{"compound": "ordered Na0.5Li0.5Te", "space_group": "P6_3/mmc", "system": "ε_biax = +1.5% in the (0001) plane, all other strains zero", "method": "MACE-MPA-0 (machine-learned potential)", "elastic strain energy [meV per atom]": 2.387, "avg. in-plane stress (+ = tension) [GPa]": 0.870}
{"compound": "SnHfSe4", "space_group": "Cmmm", "method": "DFT-PBEsol", "volumetric mass density [g/cc]": 6.460, "mean NN distance [Å]": 2.635, "unit cell dimension a [Å]": 8.878, "b [Å]": 9.051, "cell length c [Å]": 3.922, "average nearest-neighbor distance at the 3-coordinate Se site [Å]": 2.664}
{"compound": "ordered Ga0.5Al1.5O3", "space_group": "Cm", "expt.": "Ga0.5Al1.5O3 (alloy, R-3c): band gap = 7.88 eV (film, XPS energy-loss onset)", "method": "r2SCAN+D4", "calculated direct gap Eg,dir [eV]": 4.431}
{"compound": "Tl2InCl3", "space_group": "Cmmm", "system": "with the lattice vectors of Tl2InBr3", "method": "HSE06@PBE", "calculated direct gap Eg,dir [eV]": 2.428}
{"compound": "Hf2SSe2Te", "system": "sheet", "method": "DFT-PBEsol", "remark": "doubtful", "density of electronic states g(E) within roughly 0.2 eV on either side of the Fermi level [states/eV per atom]": 0.111}
{"compound": "HfMoN2", "space_group": "C2/m", "method": "DFT-PBEsol", "density of electronic states g(E) within roughly 0.4 eV on either side of the Fermi level [states/eV per atom]": 0.338}
{"compound": "IrCo", "space_group": "R-3m", "system": "-2.4% biaxial strain in the (0001) plane, other dimensions held", "method": "PET-OMat-S (machine-learned potential)", "elastic strain energy [meV per atom]": 24.93, "avg. in-plane stress (+ = tension) [GPa]": -13.21}
{"compound": "wolframite-type MgWO4", "space_group": "P2/c", "system": "-0.8% biaxial strain in the (100) plane", "expt.": "unstrained MgWO4 (wolframite, monoclinic, P2/c): band gap = 4.06 eV", "method": "PBE0@PBE", "calculated bandgap energy [eV]": 5.86}